rev-vdW-DF2 run on tantalum vanadium nitride TaVN (P3m1, trigonal) finished: density of electronic states g(E) within roughly 0.2 eV on either side of the Fermi level = 0.462 states/eV per atom, Fermi-surface average of vF = 4.723 10⁵ m/s
GW (G0W0@PBE) run on potassium sulfide K2S (Fm-3m, cubic), at 6 GPa finished: computed minimum direct band gap = 5.162 eV
DFT-LDA run on YTiGa intermetallic (P4/nmm, tetragonal) finished: formation enthalpy = -0.44 eV/atom
DFT (PBEsol) run on IrAu intermetallic (P-6m2, hexagonal) finished: intraband plasma frequency ωp (E ∥ c) = 6.218 eV, orientation-averaged ρλ product = 6.138 10⁻¹⁶ Ω m², in-plane ρ0 × λ (⊥ c) = 6.884 10⁻¹⁶ Ω m², bulk resistivity × MFP, c direction = 5.044 10⁻¹⁶ Ω m²
r2SCAN meta-GGA run on CaF2 (Fm-3m), +1% uniaxial strain along [001] finished: average volume per atom = 13.4 Å³ per atom; vs experimental value: unstrained CaF2 (Fm-3m): volume = 13.59 Å³/atom (298 K, diffraction)
PBEsol+D3(BJ) run on cubic HgF2 finished: average volume per atom = 14.0 Å³ per atom; vs experimental value: volume = 14.17 Å³/atom (diffraction)
DFT (PBEsol) run on RbKTe (F-43m) finished: computed band gap = 2.01 eV
HSE06@PBE run on Ba3CdF8 (Pm-3m) finished: computed band gap = 6.78 eV
DFT (PBEsol) run on cadmium thiogallate (CdGa2S4) finished: C13 = 34.66 GPa, C33 = 58.58 GPa, C44 = 34.14 GPa, ν_VRH = 0.267, longitudinal sound velocity vl (polycrystalline) = 4.194 km s⁻¹, vt (polycrystal) = 2.366 km s⁻¹
GFN1-xTB (tight binding) run on ordered In0.5Ga0.5N (P3m1, trigonal) finished: average volume per atom = 15.0 Å³ per atom
DFT (PBEsol) run on Sr2NI (R-3m, rhombohedral) finished: average volume per atom = 26.2 Å³ per atom; vs experimental value: volume = 26.69 Å³/atom (150 K, diffraction)
r2SCAN meta-GGA run on rock-salt SrS (Fm-3m) finished: CBM effective mass = 0.42 mₑ
DFT (PBEsol) run on AuGa2 (Fm-3m), -2.4% uniaxial strain along [001] (remark: without LO-TO splitting) finished: highest optical phonon frequency at Γ = 153 cm^-1
DFT (PBEsol) run on D022 TiAl3 finished: lattice parameter along the a axis = 3.815 angstrom, c = 8.556 angstrom, calculated density = 3.436 g/cc, ⟨dNN⟩ = 2.698 angstrom, shortest Ti nearest-neighbour distance = 2.698 angstrom, longest Ti bond length in the first coordination shell = 2.866 angstrom; vs experimental value: a = 3.848, c = 8.596 Å, density = 3.4 g/cm³
DFT (PBEsol) run on ordered In0.25Al0.75P (I-42m, tetragonal) finished: vt (polycrystal) = 3.692 km s⁻¹, ΘD (elastic) = 440.2 K
PET-OMAD-S (machine-learned potential) run on rock-salt LiF, at 5 GPa finished: longitudinal sound velocity vl (polycrystalline) = 7.681 km s⁻¹, vt (polycrystal) = 4.622 km s⁻¹, ΘD (elastic) = 775.6 K; vs experimental value: LiF (Fm-3m) at ambient pressure: longitudinal speed of sound = 7.2 km/s (298 K), Debye temperature = 730 K (approximate, at or below 40 K); LiF (rock salt, Fm-3m) at ambient pressure: transverse speed of sound = 4.285 km/s (297 K, adiabatic, Hill average from single-crystal constants, resonance)
GLLB-SC run on B1 SrO finished: CBM effective mass = 0.58 mₑ; vs experimental value: electron mass = 0.77 m_e (polaron, Hall mobility)
PET-MAD-S 1.6 (machine-learned potential) run on cubic Laves phase Pt2La finished: average volume per atom = 20.0 Å³ per atom; vs experimental value: volume = 19.58 Å³/atom (diffraction)
LAK run on beryllium mercury sulfide BeHgS2 (R3m, rhombohedral) finished: CBM effective mass = 0.19 mₑ
HSE06 hybrid DFT run on LiGaSi (F-43m) finished: computed band gap = 0.71 eV
r2SCAN meta-GGA run on TaNbMoC2 (R3m), on the lattice of ZrNbMoC2 finished: computed band gap = 0.00 eV
HSE06 hybrid DFT run on double perovskite Cs2AgAsBr6 finished: computed minimum direct band gap = 2.639 eV
GW (G0W0@PBE) run on B3 BeTe finished: computed band gap = 2.69 eV; vs experimental value: band gap = 2.8 eV
PET-OMat-S (machine-learned potential) run on V3CdN (Pm-3m), on the lattice of Ni3CdN finished: incompressibility = 318 GPa